When a neutral Al-on-Rh antisite in RuRhAl2 (space group Fm-3m) (32-atom cell) is calculated with AM05 (remark: doubtful), the density of states within about 0.4 eV of the Fermi level is 0.253 states/eV per atom.
We ran DFT (LDA) on a neutral gold monovacancy in tetragonal Y₃AuZn₂ (space group P4/mmm) (24-atom cell, chemical potentials of the pure elements) (remark: doubtful: it includes the strain energy of another functional's geometry) and found that its formation energy is 2.57 eV.
Experiment gives undoped CuGaSe2 (chalcopyrite, I-42d) a band gap of 1.68 eV (300 K). When tungsten replacing gallium in chalcopyrite CuGaSe₂ (sublattice concentration 1/8) is calculated with DFT-HSE06, the calculated widest gap near the Fermi level is 0.606 eV, the calculated gap between filled and empty levels is 0.606 eV, the net spin moment of the cell is 1 μB and the largest spin moment on one atom is 0.734 μB.
We ran DFT-r2SCAN on the (10-10) surface of La3Au2Ag3 (space group P-62m) (6.4 Å film) and found that its work function is 3.07 eV.
In experiments on BaS (Fm-3m), the volume is 32.58 Å³/atom (diffraction). When hexagonal BaS (space group P6₃/mmc) is calculated with MACE-MPA-0 (machine-learned potential), the volume is 33.6 Å³ per atom.
When monoclinic CoPtSe₄ (space group P2/m) is calculated with r2SCAN+rVV10, the density of states within about 0.2 eV of the Fermi level is 0.285 states/eV per atom.
We ran DFT-r2SCAN on a (100)-oriented tetragonal CeOs₂Si₂ surface (space group I4/mmm) (4.2 Å thick film) (remark: doubtful) and found that its density of states within about 0.2 eV of the Fermi level is 0.901 states/eV per atom.
We ran DFT (LDA) on a neutral Sc interstitial in ScTi2Al4 (space group I4/mmm) (28-atom cell) and found that its density of states within about 0.4 eV of the Fermi level is 0.825 states/eV per atom.
When a (110)-oriented tetragonal NiAg₈ surface (space group I4/mmm) (12.0 Å thick film) is calculated with DFT-r2SCAN, the surface energy is 0.98 J/m².
We ran DFT-HSE06 on a slab cut parallel to the (110) plane of CaMgY₂ (≈8-Å-thick layer with the outermost Ca substituted by Na, indices in the ordered crystal's lattice basis) and found that its calculated band gap is 0.00 eV.
We ran DFT-r2SCAN on tetragonal Sc₃Pd₂ (space group P4/mmm) and found that its calculated band gap is 0.00 eV.
We ran DFT (LDA) on a (010)-oriented monoclinic Na₂Cu₂CrTe₄ surface (space group C2/m) (4.0 Å thick film) and found that its net magnetic moment is 0.22 μB per atom.